Simulation summary

Formula, Space group, System, experiment, Functional, Remark, V/N [Å³ per atom]
Lu2ScCuO6, P-1, -, -, PBEsol, -, 11.7
ZnInSbSe, #160, -, -, SevenNet-l3i5 (machine-learned potential), -, 30.8
Zr₂PtIr₃Si₄, #115, -, -, vdW-DF2, -, 17.1
PdAuIn, #107, "ε_[001] = -0.75%, uniaxial", -, r2SCAN, -, 17.7
Zr₄RuAlC₂, #187, -, -, r2SCAN, -, 16.5
PtZn₇Ag, #42, -, -, HSE06, -, 14.9
rock-salt GaTe, #225, "ε_[001] = -0.75%, uniaxial", unstrained GaTe (C2/m): volume 29.94 Å³/atom (diffraction), PBEsol, -, 24.3
Li₈SF₆, #148, -, -, PBEsol, -, 10.5
K3GaF6, I4/m, -, K3GaF6 (Fm-3m): volume 16.26 Å³/atom (diffraction), HSE06, -, 16.5
SiH₄, #217, -, -, LDA, -, 10.6
Sr3TiGeO7, I4mm, -, -, MACE-MPA-0+D3(BJ) (machine-learned potential), -, 12.7
BePb₄SSe₄, #87, -, -, r2SCAN, -, 26.3
orpiment (As₂S₃), #14, -, volume 23.38 Å³/atom (diffraction), MACE-MPA-0+D3(BJ) (machine-learned potential), doubtful: it relaxed to a cell whose proportions differ from the given one's by over 8%, 22.5
Sc₂VPO₈, #119, -, -, PET-OMat-S (machine-learned potential), -, 11.5
BeCu₂SiTe₄, #121, -, -, PBEsol, -, 24.5
NbWCr₂, #225, -, -, r2SCAN, -, 14.1